Simulation summary

Compound; Space group; System; Functional; Remark; Calculated band-gap energy [eV]; expt.
rock-salt SnSe; Fm-3m; (110) surface, 10.5 Å film; LDA; -; 0.00; bulk SnSe (orthorhombic distorted rock salt): band gap = 0.9 eV (300 K, indirect)
thallium lead iodide TlPbI3; Cmcm; (110) slab, 17.5 Å thin film; HSE03; -; 2.86; bulk TlPbI3 (Cmcm): band gap = 2.25 eV (single crystal)
zirconium platinum germanide ZrPtGe; F-43m; (110) slab, 4.3 Å thin film; HSE; doubtful: the step to a band edge, which was taken from another method's bands, may not hold here; 0.64; -
GaGeTe; R-3m; -; r²SCAN+D3(BJ); -; 0.33; -
alpha-V2O5; Pmmn; 2D sheet, 1L; HSE; -; 3.58; bulk V2O5 (Pmmn): band gap = 2.1 eV
cubic CdSe(110) slab; F-43m; 11.0 Å thin film; GGA-PBE; -; 1.18; bulk CdSe (cubic, F-43m): band gap = 1.77 eV (0 K value)
niobium tin selenide NbSnSe4; P2/m; -; GGA-PBE; -; 0.00; -
tungsten molybdenum silicide WMo2Si6; C222; -; r²SCAN; doubtful: so small a gap may close between the k-points; 0.04; -